| formula | space group | case | theory | result | lab value |
|---|---|---|---|---|---|
| monoclinic CrNb5AsTe7 | Pm, #6 | (10-1)-oriented surface, slab: large | r²SCAN | H adsorption energy (r2SCAN) -0.47 eV; N adsorption energy (r2SCAN) -0.24 eV; E_ads(H) − E_ads(N) (r2SCAN) -0.23 eV | - |
| trigonal Al | P-3m1, #164 | - | r²SCAN | volume per atom 16.3 Å^3/atom | Al (Fm-3m): volume = 16.60 Å³/atom (diffraction) |
| monoclinic In15CmTe8Se16 | Cm, #8 | - | r2SCAN+rVV10 | ρ 5.17 g/cm3; E_hull (compound itself excluded from the hull) 51 meV atom⁻¹; cohesion energy 3.30 eV atom⁻¹ | - |
| tetragonal V6TcRu | I4/mmm, #139 | - | r²SCAN | bulk modulus 236 GPa | - |
| ScZr2O2 | P-3m1 | - | r²SCAN | E_f -2.39 eV atom⁻¹ | - |
| Ni6IrAl6Si2 | R3m | - | r²SCAN | E_f -0.64 eV atom⁻¹ | - |
| monoclinic LiAuO2 | C2/m, #12 | (20-1)-oriented surface | r²SCAN | surface formation energy 0.46 J/m^2 | - |
| trigonal Bi3SBr7 | P3m1, #156 | - | r2SCAN+D4 | magnetic moment 0.00 Bohr magnetons per atom | - |
| tetragonal Ba2LaSi2O2N2F5 | I-4, #82 | - | r²SCAN | E_f -3.13 eV atom⁻¹ | - |
| LiTcO4 | Cmcm | - | HSE06 | computed smallest direct gap 4.47 eV | - |
| trigonal AlTi2S6 | P-31m, #162 | (11-22)-oriented surface | vdW-DF3-opt2 | surface formation energy 0.51 J/m^2 | - |
| monoclinic La6As2Te3Se | C2/m, #12 | - | r2SCAN+rVV10 | magnetic moment 0.00 Bohr magnetons per atom | - |
| Ca2Sc2O5 | P-3m1 | - | r2SCAN+rVV10 | volume per atom 12.4 Å^3/atom | - |
| orthorhombic CsAsS3 | Cmce, #64 | - | HSE06 | computed E_gap 2.30 eV | - |
| monoclinic Sc15Hf6Hg4Cd2B36 | C2/m, #12 | - | r2SCANh | ρ 7.16 g/cm3; E_hull (compound itself excluded from the hull) 31 meV atom⁻¹ | - |
| Y2IrAg | Fm-3m | - | r²SCAN | volume per atom 21.5 Å^3/atom | - |
| triclinic Tl7Sc9O24 | P-1, #2 | - | r²SCAN | E_f -2.47 eV atom⁻¹ | - |
| monoclinic LiLaAg15Ga8Al7Se32 | P2, #3 | compare: mixture | PBEsol | GGA-PBEsol atomic volume 24.47 Å^3/atom; PBEsol formation enthalpy ΔHf at 0 K -0.543 eV atom⁻¹ | - |
| hexagonal KCo2Al9 | P6/mmm, #191 | (10-10)-oriented surface, no spin | r²SCAN | electron work function 3.30 eV | - |
| triclinic CsNbWO5F2 | P1, #1 | - | HSE06 | computed smallest direct gap 4.32 eV | - |
| TlMgF3 | Fd-3m | - | HSE06 | computed smallest direct gap 1.97 eV | - |
| GdPd6Sn | Fm-3m | - | r²SCAN | ρ 11.38 g/cm3; E_hull (compound itself excluded from the hull) 12 meV atom⁻¹; cohesion energy 4.64 eV atom⁻¹; density of states at the Fermi energy 0.19 per eV per atom | - |
| double perovskite La2MgGeO6 | - | Au interstitial defect (Au_i) | r2SCAN, against HSE06's band edges | position of the defect's donor level below E_CBM 2.22 eV; acceptor level position above Ev 3.77 eV; ionisation energy of the defect's deepest level with respect to the closer band edge 2.22 eV | - |
| cubic CoNiBe2 | Fm-3m, #225 | compare: elements | RPBE | V0 (RPBE) 8.97 Å^3/atom; ΔEf (RPBE) -0.389 eV atom⁻¹ | - |